## TiW3 [Fm-3m]
GGA-PBEsol results
E_form: -0.1 eV atom⁻¹

## K2NiF4-type Sr2CoO4 (0 0 1)
r²SCAN results
r2SCAN energy change on adsorption of H2 without dissociation: -0.09 eV

## La2Ga3 [Cmcm, #63]
r²SCAN results
net magnetization: 0.0 Bohr magnetons per atom

## Na3NbO4 [P4122, #91]
r²SCAN results
cell volume per atom: 12 Å³ per atom
observed: Na3NbO4 (C2/m): volume = 12.25 Å³/atom (300 K, diffraction)

## TiS3 [P21/m, #11]
r²SCAN+rVV10 results
cell volume per atom: 19 Å³ per atom
observed: volume = 18.12 Å³/atom (293 K, diffraction)

## LiScHf4Zr15O39 [P1, #1]
r²SCAN results
shear modulus of elasticity: 94 GPa
elastic modulus (E): 242 GPa

## Hf10SnO21 [P-1, #2]
r²SCAN results
density ρ: 9.72 g/cm3
formation energy with respect to competing phases: 33 meV per atom
cohesive energy: 7.57 eV atom⁻¹

## BaNiAs2 [Cmcm, #63]
r²SCAN results
cell volume per atom: 22 Å³ per atom

## NiMnFeNbO6 [R3, #146]
r²SCAN+rVV10 results
cell volume per atom: 11 Å³ per atom

## Au2AlO2 (01-13) [P-3m1, #164]
r²SCAN results
electron work function: 5.9 eV

## Si2O3Cl2 [C2, #5]
HSE results
computed E_gap: 7.3 eV

## Ba3SnO5 [P4/mmm, #123]
r²SCAN results
E_form: -2.6 eV atom⁻¹

## La7Cu16ZrO32 [P1]
r²SCAN+U results
density ρ: 6.52 g/cm3
formation energy with respect to competing phases: 15 meV per atom

## ordered Mg0.5Cd0.5Te0.75Se0.25 (1 0 1) [C2, #5]
r²SCAN+rVV10 results
valence band maximum below the vacuum level: 5.9 eV

## Y5Sn4 [Pnma, #62]
r²SCAN results
cell volume per atom: 28 Å³ per atom

## Li4Ca3Si2N6 [C2/c, #15]
r²SCAN results
cell volume per atom: 11 Å³ per atom

## SnGe2As3 [C2/m, #12]
r²SCAN+rVV10 results
density ρ: 5.35 g/cm3
formation energy with respect to competing phases: 12 meV per atom
cohesive energy: 3.52 eV atom⁻¹

## Ru5Si4 (0 1 9) [Pnma, #62]
r²SCAN results
electron work function: 4.9 eV

## GdMgAlO4 [P21/c]
HSE results
computed direct band gap: 4.70 eV

## Cs3PbCl7 [P4/mbm]
r²SCAN+rVV10 results
net magnetization: 0.0 Bohr magnetons per atom

## Ac2RuRhGe2 [P-4m2, #115]
GGA-PBEsol results
computed E_gap: 0.0 eV

## Sr2MgCdAs2Se [P2/m, #10]
r²SCAN results
cell volume per atom: 27 Å³ per atom

## AlTi9N12 [C2/m, #12]
r²SCAN results
net magnetization: 0.0 Bohr magnetons per atom

## MnO [P42/mnm, #136]
r²SCAN results
net magnetization: 0.0 Bohr magnetons per atom